First-principles data

r2SCAN+D4 gives LuAgOSe (P4bm) a volume of 17.5 Å³/atom.
r²SCAN predicts that Pd2RbO4 (P2/m) has a volume of 16.4 Å³/atom.
r²SCAN gives GdThSi4 (P6/mmm) a volume of 19.8 Å³/atom.
r²SCAN gives Ni4MnCe (F-43m) a volume of 13.8 Å³/atom.
r2SCAN+rVV10 gives BeK2Ge3 (Imm2) a volume of 25.3 Å³/atom.
r²SCAN predicts that Sc2OsPb (P4/mmm) has a volume of 20.8 Å³/atom.
r²SCAN gives Zr4Mn5Ni3 (Amm2) a volume of 15.4 Å³/atom.
r²SCAN gives VMo4AlC4 (P3m1) a volume of 11.3 Å³/atom.
r²SCAN gives PaSb2 (P4/nmm) a volume of 27.4 Å³/atom.
r2SCAN+rVV10 predicts that SnEuLi2 (Fm-3m) has a volume of 21.4 Å³/atom.
r2SCAN+D4 predicts that SbAsF6 (Pm) has a volume of 16.2 Å³/atom.
r²SCAN gives Ni11Mg (P-3m1) a volume of 10.9 Å³/atom.
GGA-PBE predicts that LaF2 (Fm-3m) has a volume of 17.2 Å³/atom.
r²SCAN predicts that ZnAgPd2 (P4/mmm) has a volume of 15.0 Å³/atom.
r2SCAN+rVV10 gives TaAuN2 (R-3m) a volume of 13.2 Å³/atom.
r²SCAN predicts that Au2LuGd (Fm-3m) has a volume of 22.6 Å³/atom.
r²SCAN gives Mg3Li2NaN3 (I-4m2) a volume of 11.1 Å³/atom.
GGA-PBE predicts that Al3PtDy3Si2 (P-62m) has a volume of 19.4 Å³/atom.
r²SCAN gives ReNbTaB (Amm2) a volume of 13.8 Å³/atom.
GGA-PBE gives KClO3 (P213) a volume of 19.9 Å³/atom. In experiments on KClO3 (P21/m), the volume is 17.05 Å³/atom (diffraction).
r2SCAN+rVV10 gives GaInZnS4 (R3m) a volume of 21.0 Å³/atom.
HSE06+D3 predicts that MgHgBr4 (R-3m) has a volume of 27.1 Å³/atom.
HSE predicts that Al2ZnSe2S2 (C2) has a volume of 23.0 Å³/atom.
r²SCAN predicts that Lu2Ho6N7 (Fm-3m) has a volume of 15.1 Å³/atom.